First-principles data

Formula, Symmetry, Functional, Result, observed
C5H6LiN3O3, P21/c, r2SCAN+rVV10, linear pressure coefficient of Eg -37.9 meV/GPa; theoretical band-gap deformation potential dE_g/d ln V 0.83 eV; theoretical aV (lowest direct gap) 0.15 eV; B 22.0 GPa, -
arsenolite (tetraarsenic hexoxide), -, r2SCAN+rVV10, linear pressure coefficient of Eg -11.1 meV/GPa; theoretical band-gap deformation potential dE_g/d ln V 0.16 eV; theoretical aV (lowest direct gap) 0.03 eV; B 14.6 GPa, bulk modulus = 7 GPa (synchrotron powder XRD equation of state)
tetragonal MgNiO2, I41/amd, r2SCAN+U, linear pressure coefficient of Eg 7.3 meV/GPa; theoretical band-gap deformation potential dE_g/d ln V -1.38 eV; theoretical aV (lowest direct gap) -1.80 eV; logarithmic volume derivative of the magnetic moment 0.08; B 189 GPa, -
CaMgCo2F8, Cmmm, r2SCAN+U, linear pressure coefficient of Eg -12.3 meV/GPa; theoretical band-gap deformation potential dE_g/d ln V 1.21 eV; theoretical aV (lowest direct gap) 1.08 eV; logarithmic volume derivative of the magnetic moment 0.01; B 98.0 GPa, -
triclinic C14H14Mn2N2O16P2, P-1, r2SCAN+rVV10, linear pressure coefficient of Eg -71.4 meV/GPa; theoretical band-gap deformation potential dE_g/d ln V 2.43 eV; theoretical aV (lowest direct gap) 2.36 eV; logarithmic volume derivative of the magnetic moment 0.02; B 34.1 GPa, -
monoclinic C14H18, P21/c, r2SCAN+rVV10, linear pressure coefficient of Eg -72.2 meV/GPa; theoretical band-gap deformation potential dE_g/d ln V 0.84 eV; theoretical aV (lowest direct gap) 0.12 eV; B 11.6 GPa, -
triclinic BaFe2(PO4)2, P1, r2SCAN+U, linear pressure coefficient of Eg -11.1 meV/GPa; theoretical band-gap deformation potential dE_g/d ln V 0.73 eV; theoretical aV (lowest direct gap) 0.73 eV; logarithmic volume derivative of the magnetic moment 0.01; B 65.8 GPa, -
monoclinic Cs2Cu(SeO4)2·4H2O, P21/c, r²SCAN, linear pressure coefficient of Eg -182 meV/GPa; theoretical band-gap deformation potential dE_g/d ln V 3.83 eV; theoretical aV (lowest direct gap) 3.83 eV; B 21.0 GPa, -
monoclinic Mg2CrO4, C2/c, r2SCAN+U, linear pressure coefficient of Eg -0.4 meV/GPa; theoretical band-gap deformation potential dE_g/d ln V 0.06 eV; theoretical aV (lowest direct gap) 0.22 eV; logarithmic volume derivative of the magnetic moment 0.33; B 164 GPa, -
triclinic Zr2ON2, P1, r²SCAN, linear pressure coefficient of Eg -3.7 meV/GPa; theoretical band-gap deformation potential dE_g/d ln V 0.79 eV; theoretical aV (lowest direct gap) 0.11 eV; B 212 GPa, -
monoclinic Sr2ZnTeO6, C2/m, r²SCAN, linear pressure coefficient of Eg 51.9 meV/GPa; theoretical band-gap deformation potential dE_g/d ln V -7.31 eV; theoretical aV (lowest direct gap) -7.26 eV; B 141 GPa, -
LiAlSi, F-43m, r²SCAN, linear pressure coefficient of Eg -23.6 meV/GPa; theoretical band-gap deformation potential dE_g/d ln V 1.59 eV; theoretical aV (lowest direct gap) -0.01 eV; B 67.3 GPa, -
triclinic C5H16NO5P, P-1, r2SCAN+rVV10, linear pressure coefficient of Eg 208 meV/GPa; theoretical band-gap deformation potential dE_g/d ln V -2.76 eV; B 13.2 GPa, -
BN, Fmm2, r2SCAN+rVV10, linear pressure coefficient of Eg -154 meV/GPa; theoretical band-gap deformation potential dE_g/d ln V 5.36 eV; theoretical aV (lowest direct gap) 0.17 eV; B 34.9 GPa, "BN (P63/mmc): pressure slope of the gap = -36 meV/GPa (for the indirect gap, from the optical absorption edge); BN (cubic, F-43m): bulk modulus = 400 GPa"
trigonal ZnS2O6F2, P-3, r2SCAN+rVV10, linear pressure coefficient of Eg 48.4 meV/GPa; theoretical band-gap deformation potential dE_g/d ln V -1.15 eV; theoretical aV (lowest direct gap) -1.09 eV; B 23.9 GPa, -
tetragonal Ba4SrSn5O15, P4/mmm, r²SCAN, linear pressure coefficient of Eg 80.3 meV/GPa; theoretical band-gap deformation potential dE_g/d ln V -12.8 eV; B 160 GPa, -
monoclinic C7H4N2O2Se, P21, r2SCAN+rVV10, linear pressure coefficient of Eg -177 meV/GPa; theoretical band-gap deformation potential dE_g/d ln V 2.45 eV; theoretical aV (lowest direct gap) 2.45 eV; B 13.9 GPa, -
Na3Ca3GaP4, P63mc, r²SCAN, linear pressure coefficient of Eg -20.4 meV/GPa; theoretical band-gap deformation potential dE_g/d ln V 0.92 eV; theoretical aV (lowest direct gap) 0.92 eV; B 45.0 GPa, -
CaSeO4, Cmce, r²SCAN, linear pressure coefficient of Eg 36.4 meV/GPa; theoretical band-gap deformation potential dE_g/d ln V -2.47 eV; theoretical aV (lowest direct gap) -3.03 eV; B 67.7 GPa, -
orthorhombic Ca2BiCrO6, Cmc21, r2SCAN+U, linear pressure coefficient of Eg -7.4 meV/GPa; theoretical band-gap deformation potential dE_g/d ln V 0.51 eV; theoretical aV (lowest direct gap) 0.51 eV; logarithmic volume derivative of the magnetic moment -0.10; B 68.5 GPa, -
ZnMn3O7·3H2O, R-3, r2SCAN+U+rVV10, linear pressure coefficient of Eg 13.5 meV/GPa; theoretical band-gap deformation potential dE_g/d ln V -1.13 eV; theoretical aV (lowest direct gap) -1.18 eV; logarithmic volume derivative of the magnetic moment 0.24; B 83.9 GPa, -
trigonal AgNbWO6, P-31c, r²SCAN, linear pressure coefficient of Eg -53.7 meV/GPa; theoretical band-gap deformation potential dE_g/d ln V 3.27 eV; theoretical aV (lowest direct gap) 3.86 eV; B 60.9 GPa, -
Ba8Te4Se3S, R-3m, r2SCAN+rVV10, linear pressure coefficient of Eg -53.4 meV/GPa; theoretical band-gap deformation potential dE_g/d ln V 1.96 eV; B 36.7 GPa, -
hexagonal cesium vanadium trichloride (CsVCl3), P63/mmc, r2SCAN+U+rVV10, linear pressure coefficient of Eg -17.5 meV/GPa; theoretical band-gap deformation potential dE_g/d ln V 0.37 eV; theoretical aV (lowest direct gap) 0.37 eV; logarithmic volume derivative of the magnetic moment 0.09; B 21.4 GPa, -